Simulation summary

- Co₃Cr₂Mn (space group C2/m): MACE-MPA-0 (machine-learned potential) (remark: without LO-TO splitting) ω_max(Γ) 219 1/cm
- InScZn₃Se₆ (space group R3): SevenNet-0 (machine-learned potential) bulk modulus K 32 GPa
- CuPd₂Mo (space group Fmmm): r²SCAN volume per atom 14.1 Å^3/atom
- PdBa₂O₃ (space group Immm): GGA-PBEsol volume per atom 17.2 Å^3/atom; vs observed: volume = 17.39 Å³/atom (diffraction)
- SnZnP₁₄ (space group Pnma), +1.5% uniaxial strain parallel to [010]: optB88-vdW calculated minimum direct band gap 1.332 eV; vs observed: unstrained SnZnP14 (Pnma): band gap = 1.6 eV
- TaNbRh6 (space group P4/mmm), -4.5% biaxial strain in the (001) plane: AM05 density of states within about 0.2 eV of the Fermi energy 0.595 states/eV per atom
- In₂PAs (space group Pm), biaxial ε_∥ = +1.5%, (100) plane: r²SCAN energy difference ΔE with respect to the unstrained lattice 4.385 meV per atom, average in-plane stress (tensile positive) 1.716 GPa
- Sb₄N₆Se (space group Pnnm): LDA (remark: doubtful: it includes the strain energy of another functional's geometry) ΔH_f 0.80 eV per atom
- SnPtY (space group F4̄3m): GGA-PBEsol volume per atom 23.6 Å^3/atom
- Ga₃CuBa (space group I4mm), biaxial ε_∥ = +2.4%, (001) plane: r²SCAN ε_⊥ (normal to the (001) plane) -2.357 %
- GaNb₄C₂As (space group P6̄m2): PET-OMAD-S (machine-learned potential) modulus of rigidity (Hill average) 101.7 GPa, aggregate Young's modulus Y (VRH) 256.6 GPa, elastic stiffness c11 289.1 GPa, elastic stiffness c12 98.24 GPa, elastic stiffness c13 143.0 GPa, elastic stiffness c33 273.8 GPa
- Pd3Au2Ga2 (space group C2/m): optB88-vdW (remark: doubtful: it includes the strain energy of another functional's geometry) ΔH_f -0.34 eV per atom
- SbAs (space group Pmma), Pmma order with 33% unlike pairs: HSE06+D3(BJ) (remark: doubtful) density of states within about 0.4 eV of the Fermi energy 0.132 states/eV per atom
- Cd₃BeS₄ (space group P4̄3m): r²SCAN volume per atom 22.2 Å^3/atom
- AuTa (space group P4/mmm): GGA-PBEsol elastic stiffness c13 185.8 GPa, elastic stiffness c33 306.7 GPa, elastic stiffness c44 129.9 GPa, Poisson's ratio (Voigt–Reuss–Hill average) 0.334, longitudinal acoustic velocity (polycrystalline average) 4.203 km s⁻¹, transverse elastic wave velocity in the polycrystal 2.097 km s⁻¹
- Nb₂FeSe₆ (space group C2/m): r2SCAN+rVV10 ΔH_f -0.75 eV per atom
- HgCu₂SiSTe₃ (space group Cm): r²SCAN modulus of rigidity (Hill average) 24.07 GPa, aggregate Young's modulus Y (VRH) 62.86 GPa, Poisson's ratio (Voigt–Reuss–Hill average) 0.306, longitudinal acoustic velocity (polycrystalline average) 3.717 km s⁻¹, transverse elastic wave velocity in the polycrystal 1.967 km s⁻¹
- Co₃Fe (space group P6̄m2): HSE (remark: doubtful) ΔH_f 0.01 eV per atom
- rock-salt nickelous oxide: LDA (VWN) (remark: doubtful) density of states within about 0.4 eV of the Fermi energy 1.091 states/eV per atom, largest atomic spin magnetic moment 0.295 Bohr magnetons; vs observed: ordered moment = 1.698 μB (for Ni, 300 K, neutron powder diffraction)
- Rh₂CrCa (space group P4/mmm), at 12 GPa: SevenNet-l3i5 (machine-learned potential) volume per atom 15.1 Å^3/atom
- Cd5S4Se (space group I4/m), +1% uniaxial strain along [001]: vdW-DF-C09 energy difference ΔE with respect to the unstrained lattice 0.797 meV per atom, uniaxial tensile stress (negative in compression) 1.243 GPa
- Zr₂O (space group P3̄m1): vdW-DF-cx bulk modulus K 173 GPa
- LaLu5Ru4Ni2 (space group I4/mmm): HSEsol volume per atom 18.2 Å^3/atom
- MgAgSc₂ (space group Cmcm): PET-OMat-S (machine-learned potential) lowest optical phonon frequency at Γ (imaginary shown as negative) 47.91 1/cm
- ZnPt₄Fe (space group P4/mmm): LDA volume per atom 13.8 Å^3/atom
- In₃YLa₂S₆ (space group C2/m): HSE volume per atom 27.9 Å^3/atom
- Li₄Au₅ (space group I4/mmm): OFR2 density of states within about 0.2 eV of the Fermi energy 0.343 states/eV per atom
- BaCuSn3 (space group I4mm): SevenNet-l3i5 (machine-learned potential) ΔH_f -0.38 eV per atom
- Ti2CrIr2CuGa2 (space group P-4m2), P-4m2 order with 33% unlike pairs: r²SCAN calculated band gap E_g 0.00 eV
- MoW₂SiC₄ (space group P3m1), P3m1 configuration, 30% heteroatomic pairs: r²SCAN volume per atom 12.1 Å^3/atom
- Al₃Ag₂ (space group P3̄m1): HSE density of states within about 0.2 eV of the Fermi energy 0.266 states/eV per atom
- cubic titanium(IV) oxide (space group Fm3̄m): vdW-DF2 bulk modulus K 227 GPa; vs observed: TiO2 (rutile, P42/mnm): bulk modulus = 217.1 GPa (isotropic polycrystalline average)